| crystal | space group | case | theory | computed band gap [eV] | experiment |
|---|---|---|---|---|---|
| InGaSc5Sb7 | R3m | - | HSE06 | 0.8 | - |
| alpha-magnesium sesquicarbide | - | at 6 GPa | HSE06 | 2.4 | - |
| Hg3MgS4 | Amm2 | +3.6% shear strain between [001] and [010] | HSE06 | 1.1 | - |
| Hf2S10Sn3 | P-3m1 | - | rev-vdW-DF2 | 1.0 | - |
| Cr6InP | Pm-3 | - | PBEsol | 0.0 | - |
| IrSiZr | P-62m | - | r2SCAN | 0.0 | IrSiZr (Pnma): band gap = 0 eV (a metal, no gap) |
| Lu2Mo2C3 | C2/m | +1.5% biaxial strain in the (001) plane, other dimensions held | OFR2 | 0.0 | - |
| C12H18P2O5 | P1 | at 1.5 GPa | HSE06+D3(BJ) | 2.0 | - |
| IrMo8Nb4Rh3 | Cm | +3% biaxial strain in the (001) plane | TM | 0.0 | - |
| Hf2S6V | R-3 | at 3 GPa | HSE12s | 0.0 | - |
| Hg4PbS5 | I4/mmm | at 2 GPa | SCAN | 0.0 | - |
| Hg8SSe7 | P3m1 | - | HSE06 | 0.0 | - |